DFT results

crystal  symmetry  case  functional  remark  result  experiment
2H-SiC  P63mc  In substituting for Si, 1 in 18  PBE  doubtful: it includes the strain energy of another functional's geometry  energy of substitution 4.45 eV  -
ordered AuGa1.75Al0.25  Amm2  neutral Ga vacancy (site 2 of 5), 24-atom simulation cell  PBEsol  -  density of states within about 0.4 eV of the Fermi energy 0.359 states/eV per atom  -
Pd  Fm-3m  (111) surface, 13.4 Å film  WC  -  vacuum work function 5.34 eV  work function 5.67 eV ((111) face, from a review of measurements)
ordered Hf0.5Zr0.5Se1.5Te0.5  Pm  -  PBE+D3(BJ)  -  average interlayer spacing 6.261 Å  -
In3P2As  P3m1  (11-20) surface, 6.3 Å slab  r²SCAN  -  surface formation energy 0.70 J m⁻²  -
Mg2STe  P3m1  (11-20) surface, 6.4 Å film  PBEsol  -  surface formation energy 0.40 J m⁻²  -
Ti2GaAs3  P-6m2  Ga-site Si, 1 of 4 replaced  PBE  -  energy of substitution 0.40 eV  -
MgB2Si2  P2_1/c  neutral Si-on-Mg antisite defect, 30-atom simulation cell, with respect to the elemental phases  PBE  doubtful: it includes the strain energy of another functional's geometry  defect formation energy 0.66 eV  -
ordered Sn0.75Si0.25  P-4m2  -  PBE  -  polycrystalline shear modulus in the Voigt-Reuss-Hill approximation 26.19 GPa; VRH Young's modulus 65.52 GPa; ΔH_mix from the Fd-3m end members Si and Sn 111.3 meV per atom; Hill-averaged Poisson ratio 0.251; longitudinal acoustic velocity (polycrystalline average) 3.982 km s⁻¹; transverse acoustic velocity vT in polycrystalline form 2.297 km s⁻¹  -
MoPt2-type VPt2  -  -  PBE  -  volume 14.7 Å^3/atom  volume 14.39 Å³/atom (diffraction)
KAg2AsO4  I-42m  (100) surface, 14.7 Å slab  PBEsol  -  VBM depth below vacuum 5.17 eV  -
SnGe4SeTe4  R3m  (11-20) surface, 4.2 Å film  r²SCAN  -  surface formation energy 0.22 J m⁻²  -
trigonal Te  -  (0001) surface, 10.0 Å slab  r²SCAN  -  vacuum work function 4.44 eV  Te (P3121): work function 4.7 eV (contact potential)
LiOH  -  neutral H vacancy in a sheet, 24-atom simulation cell  revPBE  doubtful  VBM depth below vacuum 5.27 eV  -
RuTeSe  P2_13  -  r²SCAN  -  volume 20.0 Å^3/atom  -
NbMoSe4  P-3m1  -  LDA  doubtful  density of states within about 0.4 eV of the Fermi energy 0.387 states/eV per atom  -